Simulation summary

formula & symmetry & case & experimental value & functional & remark & result \\
\hline
Sc2TaNbO8 & I-4 & - & - & r2SCAN & - & theoretical band gap 3.88 eV \\
Mg$_{4}$SnSiO$_{8}$ & P3m1, #156 & +0.5% axial strain in the [0001] direction & - & rigid-ion Morse (force field) & - & volume 11.7 Å³ per atom \\
GeZn$_{6}$O$_{7}$ & C2/m, #12 & - & - & HSE06 & - & theoretical band gap 1.97 eV \\
ZrWS$_{4}$ & P2/m, #10 & under 1.5 GPa pressure & - & r²SCAN+rVV10 & - & density of states within about 0.2 eV of the Fermi level 0.506 states/eV per atom \\
SnSi3CGe3 & Cm & -1.5% biaxial strain in the (001) plane & - & PBE & - & lattice constant a 7.631 Å; lattice constant b 7.565 Å; lattice constant c 6.568 Å; density 4.595 g/cm³; mean distance to the nearest neighbour 2.149 Å; shortest distance from Ge to its first shell of neighbours 2.378 Å \\
ThTi$_{2}$O$_{6}$ & C2/m, #12 & uniaxially strained by +3% along [001], zero transverse strain & - & PBEsol & doubtful & electron effective mass 1.73 electron masses \\
WTiNb2O8 & Pm & +1% uniaxial strain along [001], other dimensions held & - & PBEsol & - & mean distance to the nearest neighbour 1.987 Å; shortest distance from W to its first shell of neighbours 1.957 Å; longest distance from W to its first shell of neighbours 2.051 Å \\
Zn$_{5}$C$_{2}$Te & P$\bar{6}$2m, #189 & -3% (0001) biaxial strain & - & MACE-MPA-0+D3(BJ) (machine-learned potential) & - & lowest optical phonon at the zone centre (negative if imaginary) 38.99 cm⁻¹ \\
Cs2SnPbCl6 & P4/mmm & - & - & MACE-MPA-0 (machine-learned potential) & without LO-TO splitting & highest zone-center phonon 253 cm⁻¹ \\
Sb2Te3 & - & sheet, +4% uniaxial strain in its plane, at right angles to a shortest lattice vector, other dimensions held & - & HSE06@PBE & - & electron affinity 3.88 eV \\
HfZrGe$_{2}$O$_{8}$ & P2, #3 & sheared by +2.25% between the [010] and [001] axes & - & r2SCAN & - & mean distance to the nearest neighbour 1.913 Å; shortest distance from Hf to its first shell of neighbours 2.015 Å; longest distance from Hf to its first shell of neighbours 2.186 Å \\
CuAuO2 & R-3m & at 8 GPa & - & r2SCAN & - & volume 11.2 Å³ per atom \\
Mg4SnGeSi2N8 & P1 & +2% uniaxial strain along [001] & - & PBEsol & - & longest distance from N to its first shell of neighbours 2.124 Å; mean transverse strain -0.675 % \\
HfTiO4 & I-4m2 & - & - & HSE06 & - & theoretical smallest direct gap 3.984 eV \\
HfTa3 & Cmmm & +3% uniaxial strain along [001], other dimensions held & - & PBE & - & density of states within about 0.2 eV of the Fermi level 1.525 states/eV per atom \\
wurtzite GaAs & - & - & GaAs (F-43m): volume = 22.59 Å³/atom (diffraction) & GFN1-xTB (tight binding) & - & volume 24.1 Å³ per atom \\
Mg3ZnO4 & Pm-3m & +1.2% shear strain between [001] and [110] & - & PBE+D3(BJ) & - & lowest optical phonon at the zone centre (negative if imaginary) 177.7 cm⁻¹ \\
BaSrTi$_{2}$O$_{6}$ & Fm$\bar{3}$m, #225 & - & - & PBE & - & bulk modulus 166 GPa \\
SnSiO$_{4}$ & Cmmm, #65 & - & - & r2SCAN & - & lowest optical phonon at the zone centre (negative if imaginary) 150.4 cm⁻¹; mean electronic relative permittivity 3.742 \\
HCrSe$_{2}$ & Cmcm, #63 & - & - & PET-OMat-S (machine-learned potential) & - & formation energy -0.29 eV per atom \\
AlIn$_{3}$P$_{4}$ & P$\bar{4}$3m, #215 & +1% axial strain in the [110] direction & - & PBEsol & - & hole mass (harmonic mean over directions) 0.227 m_e; energy relative to the unstrained cell 0.699 meV/atom; uniaxial stress, positive in tension 0.928 GPa \\
TiTa$_{2}$Co$_{9}$ & P4/mmm, #123 & under 2.5 GPa pressure & - & PBEsol & - & lattice constant a 3.559 Å; lattice constant c 10.65 Å; density 11.58 g/cm³; mean distance to the nearest neighbour 2.500 Å; shortest distance from Ta to its first shell of neighbours 2.517 Å; longest distance from Ta to its first shell of neighbours 2.536 Å \\
CaZrMn$_{2}$Co$_{2}$ & Imm2, #44 & +2% (001) biaxial strain & - & SevenNet-l3i5 (machine-learned potential) & - & volume 15.0 Å³ per atom \\
SrBa$_{2}$F$_{6}$ & P$\bar{3}$m1, #164 & - & - & r2SCAN & without LO-TO splitting & highest zone-center phonon 324 cm⁻¹ \\